Calculated properties

## sodium lanthanum titanate in No. 123
revPBE results
calculated E_gap: 2.05 eV

## double perovskite barium nickel tungstate, +6.75% shear strain between [110] and [001]
DFT (PBEsol) results
largest on-site spin moment: 1.588 μB
total energy per atom referenced to zero strain: 15.98 meV/atom
shearing stress (τ): 5.879 GPa
lab value: unstrained Ba2NiWO6 (perovskite, Fm-3m): ordered moment = 2.3 μB (for Ni, neutron diffraction)

## Mo2ReS6 in No. 156, at 2 GPa
DFT (PBE) results
remark: doubtful
largest on-site spin moment: 0.000 μB

## bismuth tellurochloride in No. 186, +1.5% uniaxial strain along [0001], other dimensions held
r2SCAN+D3(BJ) results
hole effective mass (harmonic mean over directions): 0.842 m0
total energy per atom referenced to zero strain: 0.519 meV/atom
uniaxial normal stress (compression negative): 0.326 GPa

## antiperovskite Cr3GaN
HSE06 hybrid DFT results
calculated E_gap: 0.00 eV

## Y4InN5 in No. 166
DFT (PBE) results
electron band mass: 0.32 m0

## ordered Sn1.5Ge0.5C in No. 156
DFT-LDA results
ΔE_f: 0.68 eV atom⁻¹

## KNbS3 in No. 160
SCAN results
calculated smallest valence-to-conduction band gap at the same k-point: 1.595 eV

## Zn2PCl, sheet
PBE+D3(BJ) results
ionization potential: 4.19 eV

## ordered Sn0.0625Ge0.1875Si0.75 in No. 8, +0.8% biaxial strain in the (100) plane
DFT (PBEsol) results
total energy per atom referenced to zero strain: 1.379 meV/atom
mean in-plane stress σ_∥ (positive = tensile): 1.310 GPa

## ordered Ta0.25Nb0.75P in No. 9, Cc order with 38% unlike pairs
PET-OMat-S (machine-learned potential) results
ΔE relative to the C2 configuration: -0.336 meV/atom

## Sb2SeTe2, sheet, -1.5% uniaxial strain along a shortest lattice vector
WC results
remark: doubtful
E_vac − E_CBM: 4.00 eV

## Sb8Se6Te5S, sheet, +2% biaxial strain in its plane
HSE06@PBE results
remark: doubtful
ionization potential: 4.81 eV

## AuGaTe2 in No. 166
PBE+D3 results
ΔE_f: -0.15 eV atom⁻¹

## Cs2Pb2Cl3Br3 in No. 8
DFT-LDA results
hole effective mass (harmonic mean over directions): 0.189 m0

## HfMoN2 in No. 187, +2% biaxial strain in the (0001) plane
r2SCAN meta-GGA results
minimum optical phonon frequency ω_min at the Γ point (imaginary modes negative): 82.17 cm^-1

## InAlSb2 in R3m, -2% uniaxial strain along [0001]
DFT (PBE) results
minimum optical phonon frequency ω_min at the Γ point (imaginary modes negative): 39.35 cm^-1

## cubic rhenium trioxide in No. 221, at 15 GPa
AM05 results
volume: 12.6 Å3/atom
lab value: ReO3 (Pm-3m) at ambient pressure: volume = 13.02 Å³/atom (diffraction)

## Y2ScAlN4 in No. 160, +4.5% shear strain between [1-100] and [11-20]
DFT (PBEsol) results
mean nearest-neighbour (NN) spacing: 2.231 Å
d_min(Al–first shell): 2.106 Å
longest Al–neighbour distance in the first coordination sphere: 2.281 Å

## K5AgTe3 in No. 189
DFT (PBE) results
remark: doubtful: it includes the strain energy of another functional's geometry
ΔE_f: -0.79 eV atom⁻¹

## TiNbSi4 in No. 38, -1.5% uniaxial strain along [001]
PET-OMat-S (machine-learned potential) results
total energy per atom referenced to zero strain: 1.807 meV/atom
uniaxial normal stress (compression negative): -2.646 GPa

## Dy3Cr2Si2As in Cmcm
DFT (PBE) results
volume: 19.4 Å3/atom

## alpha-quartz silica in No. 154
rigid-ion Morse (force field) results
remark: doubtful
total energy with respect to the Pna21 structure: -68.86 meV/atom

## Sc2GaAlO6 in No. 8, -0.75% uniaxial strain along [100]
DFT (PBEsol) results
unit cell dimension a: 11.68 Å
lattice parameter b: 3.056 Å
c-axis length: 6.375 Å
calculated density: 4.305 g/cm3
mean nearest-neighbour (NN) spacing: 1.922 Å
d_min(Al–first shell): 1.900 Å

## Ge2SSe in P21/c
TASK results
calculated E_gap: 1.44 eV
lab value: Ge2SSe (alloy, Pnma): band gap = 1.38 eV (polarised absorption and photoreflectance)

## BaAl2TiO6 in No. 123, on the lattice of BaAl2HfO6
HSE06 hybrid DFT results
calculated E_gap: 1.27 eV

## Ti2N2O in No. 36
r2SCAN meta-GGA results
volume: 16.4 Å3/atom

## HfPt2NiSi4 in Pm
r2SCAN meta-GGA results
ΔE_f: -0.52 eV atom⁻¹

## PdPt2Te3 in No. 36, -2% biaxial strain in the (001) plane
PET-OMat-S (machine-learned potential) results
volume: 21.9 Å3/atom

## Pb3Se2Te in No. 12, C2/m order
rev-vdW-DF2 results
calculated E_gap: 0.50 eV

## B20 iron monosilicide
DFT (PBEsol) results
longitudinal acoustic velocity (polycrystalline average): 8.211 km s⁻¹
transverse acoustic velocity v_T in polycrystalline form: 4.786 km s⁻¹
elastic Debye temperature θ_D: 717.5 K
lab value: Debye temperature = 494 K (epsilon, from Mössbauer f-factor, 300-850 K, Mössbauer spectroscopy)

## ordered Sc0.5Al0.5N in No. 123, -0.8% biaxial strain in the (110) plane
WC results
electron band mass: 0.21 m0